Crystal & Symmetry & Functional & Remark & V/N [Å3/atom] & experiment \\
\hline
monoclinic AlIn$_3$Ga$_2$Te$_6$ & Cm & LDA & - & 26.5 & - \\
monoclinic Ti$_4$Mo$_3$ & C2/m & GGA-PBEsol & - & 15.6 & - \\
tetragonal YNi$_2$SiP & I4mm & r²SCAN & - & 14.3 & - \\
PtZn3 & Pmmn & r²SCAN & - & 14.0 & - \\
cubic Sb$_4$SiSe$_8$ & F$\bar{4}$3m & MS2 & - & 29.0 & - \\
LaPdGaAl & R3m & r2SCAN+SOC & - & 21.8 & - \\
monoclinic In$_6$GaSn$_2$ & C2/m & GGA-PBEsol & - & 25.0 & - \\
BaAgF6 & C2/m & LDA & doubtful & 13.7 & - \\
monoclinic RuNiGeSi & P2$_1$ & SevenNet-0 (machine-learned potential) & - & 13.4 & - \\
3R-niobium disulfide & - & rev-vdW-DF2 & - & 19.3 & - \\
monoclinic Pb$_4$O$_2$SBr$_2$ & C2/m & r²SCAN & - & 26.1 & - \\
triclinic C$_{16}$N$_8$H$_{48}$BrCl$_3$ & P1 & r²SCAN & - & 8.7 & - \\
monoclinic Se$_8$Te$_3$O & C2 & r2SCAN+rVV10 & doubtful: it relaxed to a cell whose proportions differ from the given one's by over 8% & 28.6 & - \\
triclinic LiAgHgSnS$_3$Te & P1 & HSE06 & - & 25.9 & - \\
monoclinic In$_2$AlAs$_3$ & C2 & HSE06 & - & 26.5 & - \\
InGaAlTe4 & I-4 & GGA-PBEsol & - & 32.3 & - \\
orthorhombic Mg$_2$Ir$_2$Li$_3$Zn & C222 & GGA-PBEsol & - & 14.1 & - \\
TaAsO5 & P4/n & r²SCAN & - & 12.4 & - \\
monoclinic YMoN$_3$ & P2$_1$/m & GGA-PBEsol & - & 15.1 & - \\
hexagonal BaMg$_6$Zn$_4$ & P$\bar{6}$m2 & BEEF-vdW & - & 22.6 & - \\
Ti6Cd2P & P-62m & GGA-PBEsol & - & 16.8 & - \\
cubic Ti$_4$Mn$_4$Co$_4$SnGe$_3$ & P$\bar{4}$3m & HSE06 & - & 12.3 & - \\
tetragonal Sr$_2$Cu$_2$OSeF$_2$ & P4mm & SevenNet-l3i5 (machine-learned potential) & - & 16.4 & - \\
orthorhombic YbCoO$_3$ & - & GGA-PBEsol & - & 9.7 & volume = 10.06 Å³/atom (diffraction) \\
tetragonal W$_8$Cr & I4/mmm & HSE06 & - & 15.4 & - \\
NdIrInAlGa3 & Fmmm & SevenNet-l3i5 (machine-learned potential) & not the ground state & 20.0 & - \\
rhombohedral Zn$_4$Si$_3$GeO$_{12}$ & R3 & GGA-PBEsol & - & 8.7 & - \\
orthorhombic B$_4$AlSbP$_2$As$_2$ & Imm2 & PET-MAD-S 1.6 (machine-learned potential) & - & 15.1 & - \\
CsCl-type CaPd & Pm$\bar{3}$m & r²SCAN & - & 21.5 & - \\
pyrite-type lithium superoxide & - & BEEF-vdW & - & 9.8 & LiO2 (Fm-3m): volume = 8.59 Å³/atom (diffraction) \\
hexagonal Zr$_6$RuSi$_2$ & P$\bar{6}$2m & PET-MAD-S 1.6 (machine-learned potential) & - & 19.9 & - \\
orthorhombic Cu$_2$HgSiO$_4$ & Pmn2$_1$ & r²SCAN & - & 12.0 & - \\